Calculated properties

molybdenum ditelluride (P6<sub>3</sub>/mmc); r2SCAN; ε<sub>elec</sub> from r2SCAN: 17.25 [measured: electronic permittivity = 20.3 (2H, in the basal plane, infrared reflectivity)]
TaP (P-6m2); phonons alone in PBEsol, at 300 K; electron mean free path at 300 K: 29.8 nm
GePtS (P2<sub>1</sub>3); r2SCAN; magnetic moment: 0.00 μ_B/atom
ThCr2Si2-type As<sub>2</sub>Rh<sub>2</sub>Sr; anisotropic Eliashberg theory in PBEsol; anisotropic Eliashberg T<sub>c</sub>: 2.5 K
K<sub>2</sub>O<sub>2</sub>Sn (P2<sub>1</sub>2<sub>1</sub>2<sub>1</sub>); r2SCAN+rVV10; ΔH<sub>f</sub>: -1.60 eV atom⁻¹
Cl<sub>6</sub>GeRb<sub>2</sub> (P6<sub>3</sub>mc); r2SCAN; volume: 27.5 Å3/atom
Ag<sub>3</sub>KO<sub>2</sub> (Ima2), temperature: 300; Boltzmann equation in PET-MAD, on a structure that the potential relaxed and DFT didn't; average κ<sub>L</sub> at 300 K (MLIP, BTE): 1.60 W m-1 K-1; lattice thermal conductivity along the most conductive direction at 300 K from the Boltzmann transport equation with a machine-learned potential: 2.10 W m-1 K-1; Boltzmann-transport lattice thermal conductivity κ<sub>l</sub> along the poorest-conducting direction at 300 K from a machine-learned force field: 0.98 W m-1 K-1; highest-to-lowest directional ratio of lattice thermal conductivity κ<sub>l</sub> at 300 K obtained by solving the BTE with a machine learning potential (MLP): 2.15; average lattice thermal conductivity without isotope scattering at 300 K from the Boltzmann transport equation with a machine-learned interatomic potential: 1.61 W m-1 K-1; average phonon broadening relative to mode frequency at 300 K from the BTE with a machine-learning force field: 2.8 %
AgO<sub>6</sub>Pr<sub>3</sub> (P-1); r2SCAN (remark: 4f moments left out); magnetic moment: 0.00 μ_B/atom
magnesium cyanamide (R3m); r2SCAN; magnetic moment: 0.00 μ_B/atom
Ti4Pd3Si4 (Pm); r2SCAN; ΔH<sub>f</sub>: -0.70 eV atom⁻¹
CaTlBi (F-43m); r2SCAN; volumetric mass density: 7.24 g/cc; energy above the convex hull of competing phases: 182 meV/atom; cohesive energy E<sub>c</sub>: 2.59 eV atom⁻¹
RbNbMoO6 (Cc); r2SCAN (remark: without LO-TO splitting); maximum zone-center phonon frequency (no LO-TO splitting): 951 cm^-1
BiNaPb (Cmmm); r2SCAN+rVV10; hyperbolic bandwidth: 0.00 eV; C*: 2; CIE 1976 lightness (L*): 86; a* (redness/greenness): -2; color coordinate b*: 0.00; smallest principal plasma frequency ħω_p: 3.31 eV
CuPdTe3 (R3m); optB86b-vdW; volume: 25.0 Å3/atom
LuNbO<sub>6</sub>Ti (P1); HSE06; magnetic moment: 0.00 μ_B/atom
Mo<sub>2</sub>O<sub>11</sub>Ta<sub>2</sub> (R-3m); r2SCAN+rVV10; electron effective mass: 0.87 m_0
Heusler AlPt<sub>2</sub>Sc; r2SCAN, for the best-conducting or the mean polarisation (remark: above a zero of ε1 at 2.52 eV that is too damped to count); first plasmon energy E<sub>p</sub> (best-conducting or mean polarisation): 14.71 eV
LaLuO3 (R3c), temperature: 300; Boltzmann equation in PET-MAD, on a structure that the potential relaxed and DFT didn't; κ<sub>C</sub>/(κ<sub>P</sub> + κ<sub>C</sub>) at 300 K (phonon BTE, ML potential): 4 %; Γ<sub>4ph</sub>/Γ<sub>total</sub> of heat-carrying modes (300 K, BTE, ML potential): 4 %; phonon mean free path at 50% cumulative lattice thermal conductivity at 300 K (BTE, machine-learning potential): 66.0 nm
GaMgY (P-62m); r2SCAN; volumetric mass density: 4.50 g/cc; energy above the convex hull of competing phases: -50 meV/atom; cohesive energy E<sub>c</sub>: 3.47 eV atom⁻¹; electronic DOS g(E<sub>F</sub>): 0.11 per eV per atom
SSe<sub>2</sub>Sr<sub>2</sub> (I4<sub>1</sub>md); HSE06; computed band-gap energy: 1.20 eV
LiPSn (R-3m); r2SCAN, of the electrons alone; n: 3.248; optical anisotropy Δn: 0.512
GaGeILa (R-3m); HSE06; computed minimum direct band gap: 1.04 eV
cesium hexafluorohafnate (P-3m1); r2SCAN+rVV10; frequency of the lowest-lying optical mode: 64 cm^-1; highest optical phonon frequency for q → 0 including the nonanalytic term: 586 cm^-1
Y3ThC4Cl4 (Cm); r2SCAN+rVV10; volumetric mass density: 4.71 g/cc; energy above the convex hull of competing phases: 34 meV/atom; cohesive energy E<sub>c</sub>: 6.13 eV atom⁻¹; electronic DOS g(E<sub>F</sub>): 0.24 per eV per atom
O<sub>8</sub>Te<sub>3</sub>Zn<sub>2</sub> (C2/c); HSE06; static dielectric constant: 15.7 [measured: static permittivity = 16.2 (polycrystal, microwave measurement)]
rock-salt scandium monohydride; r2SCAN; highest magnetic moment on any atom: 0.08 μB; magnetic polarization J: 0.11 T; absolute spin polarisation at the Fermi level: 17 %
As<sub>7</sub>Cu<sub>3</sub>Ge<sub>4</sub> (C2); PBEsol; average linear CTE at 300 K from full quasi-harmonic PBEsol calculations: 6.2 ×10⁻⁶ K⁻¹; fraction of the positive thermal expansion canceled by negative-Grüneisen modes at 300 K (PBEsol): 30 %
Ba<sub>2</sub>NaO (Cmme); r2SCAN+rVV10; volumetric mass density: 2.93 g/cc; energy above the convex hull of competing phases: -7 meV/atom; cohesive energy E<sub>c</sub>: 3.54 eV atom⁻¹; electronic DOS g(E<sub>F</sub>): 0.49 per eV per atom
MgIn (P4/mmm); PBEsol, Reuss's bound at 300 K; PBEsol Reuss bulk modulus K<sub>R</sub> at 300 K: 41 GPa
Br<sub>12</sub>Ca<sub>7</sub>Hg<sub>5</sub>O<sub>6</sub> (Pm); DD-r2SCANH with spin-orbit coupling; computed band-gap energy: 4.83 eV
SiS4 (I41/amd); TASK; computed band-gap energy: 1.11 eV
ordered K<sub>0.5</sub>Na<sub>1.5</sub>SO<sub>4</sub> (P-3); r2SCAN; ΔH<sub>f</sub>: -1.99 eV atom⁻¹